First-principles data

| compound | symmetry | system | method | remark | result | observed |
|---|---|---|---|---|---|---|
| C2 Ta1 Ti3 | P63/mmc, no. 194 | - | DFT (r2SCAN) | - | electronic density of states near the Fermi level (within about 0.4 eV) 0.576 states/eV per atom | - |
| ordered Sn0.5Ge0.5In2Se4 | R3m, no. 160 | neutral V(Se) (next to 1 Ge, 2 In and 1 Sn), 28-atom supercell, elemental reference states | hybrid DFT (HSE06) | doubtful: it includes the strain energy of another functional's geometry | ΔEf 1.0 eV | - |
| ordered MoTe1.25Se0.5S0.25 | - | 2D sheet | DFT (r2SCAN) | - | E_mix (reference: Mo2SeS3 and Mo2Te3Se sheets of the same type) 0.256 meV/atom | - |
| OsBiSe | P21/c | (010) surface, 12.8 Å film | WC | doubtful: it includes the strain energy of another functional's geometry | surface energy 1.1 J/m² | - |
| As1 Sn1 Te3 | - | Pb(As) in a sheet, 1 of 7 replaced | hybrid DFT (HSE06) | doubtful: the cells may differ in a second way, such as a distortion that only some of them made, so their differences needn't come from the stated change | electronic density of states near the Fermi level (within about 0.4 eV) 0.343 states/eV per atom | - |
| Ag2 Cr2 S6 Sb1 | C2/m, no. 12 | Mn(Cr), 1 of 6 replaced | HISS | - | calculated largest gap near EF 0.269 eV; calculated HOMO-LUMO energy gap ΔEHL 0.269 eV; total spin magnetic moment of the cell 16 μB; max. atomic spin moment ms 4.000 μB | - |
| FrCdCl3 | P63/mmc | Se substituting for Cl, 1 in 18 | EV93 | - | calculated largest gap near EF 2.803 eV; calculated HOMO-LUMO energy gap ΔEHL 0.767 eV | - |
| N2 P1 W3 | P-62c, no. 190 | - | SevenNet-l3i5 (machine-learned potential) | doubtful: the cell and its end members may not have kept one structure | formation energy referenced to the P-6m2 phases of WN and WP 177.0 meV/atom | - |
| ordered In0.5Al0.5Se | I4/mcm, no. 140 | Te(Se), 1 of 16 replaced | DFT (r2SCAN) | - | lattice parameter a 8.309 Å; cell parameter along the c axis 6.061 Å; average distance from the dopant site to its 2 nearest neighbors 2.609 Å; relative change in volume per atom 1.605 % | - |
| Gd1 O3 Sc1 | P21/m, no. 11 | - | DFT-PBEsol | doubtful | direction-averaged hole mass mh (harmonic mean) 3.820 m_0 | - |
| As1 Cd1 P1 Si1(010) surface | Cc, no. 9 | film thickness 4.1 Å | hybrid DFT (HSE06) | - | calculated energy band gap 1.8 eV | - |
| Al5P2As2Sb | R3m | C substituting for P (site 1 of 2), 1 in 8 | DFT (r2SCAN) | - | lattice parameter a 3.964 Å; cell parameter along the c axis 49.47 Å; average distance from the dopant site to its 4 nearest neighbors 2.044 Å; relative change in volume per atom -2.910 % | - |
| epsilon-InSe | P-6m2, no. 187 | - | DD-r²SCANH | - | calculated largest gap near EF 1.491 eV; calculated HOMO-LUMO energy gap ΔEHL 1.491 eV | band gap = 1.31 eV (4 K, near-band-edge photoluminescence peak) |
| antiperovskite Fe3PtN | - | - | DFT (r2SCAN) | - | c44 65.73 GPa; max. atomic spin moment ms 2.851 μB; VRH Poisson's ratio 0.349; isotropic aggregate VP 5.386 km/s; S-wave velocity of the polycrystalline material 2.594 km/s; θD from elastic constants 385.4 K | - |
| La6RuSn2 | P-62m | (10-10) surface, 21.8 Å film | optB88-vdW | - | WF 2.6 eV | - |
| FeNi3B2 | Fmm2 | - | DFT-PBEsol | - | total magnetic moment per atom 0.3 Bohr magnetons per atom | - |